First-principles data

r2SCAN run on Ru3PdGa4 [Pmmm] finished: compression modulus = 209 GPa
r2SCAN run on HfRhAl5 [P4/mmm, no. 123] finished: compression modulus = 125 GPa
r2SCAN run on V2Pt3Zn [P4/mmm, no. 123] finished: compression modulus = 205 GPa
r2SCAN+U+rVV10 run on FeVO4 [P-1] finished: compression modulus = 93 GPa [expt.: FeVO4 (P2/c): bulk modulus 174 GPa (high-pressure powder XRD)]
r2SCAN run on Ca8P2N3 [C2/m, no. 12] finished: compression modulus = 51 GPa
r2SCAN run on ErPdSi [Pmmn, no. 59] finished: compression modulus = 125 GPa
r2SCAN run on HfIrPt2 [P4/mmm, no. 123] finished: compression modulus = 268 GPa
r2SCAN run on YCo4 [I4/mmm, no. 139] finished: compression modulus = 134 GPa
r2SCAN run on V4Rh5Pt4 [I4/m] finished: compression modulus = 253 GPa
r2SCAN run on Mg2Pd3As [R-3m, no. 166] finished: compression modulus = 120 GPa
r2SCAN run on TiW2Ir9 [P4/mmm] finished: compression modulus = 354 GPa
r2SCAN run on lanthanum yttrium sulfide [P21/m, no. 11] finished: compression modulus = 77 GPa
r2SCAN run on Ti3MoIn2 [Cmmm] finished: compression modulus = 128 GPa
r2SCAN+rVV10 run on niobium oxydibromide [C2, no. 5] finished: compression modulus = 33 GPa
r2SCAN run on swedenborgite (NaBe4SbO7) finished: compression modulus = 199 GPa
r2SCAN+rVV10 run on Ba5O4 [I4/m, no. 87] finished: compression modulus = 52 GPa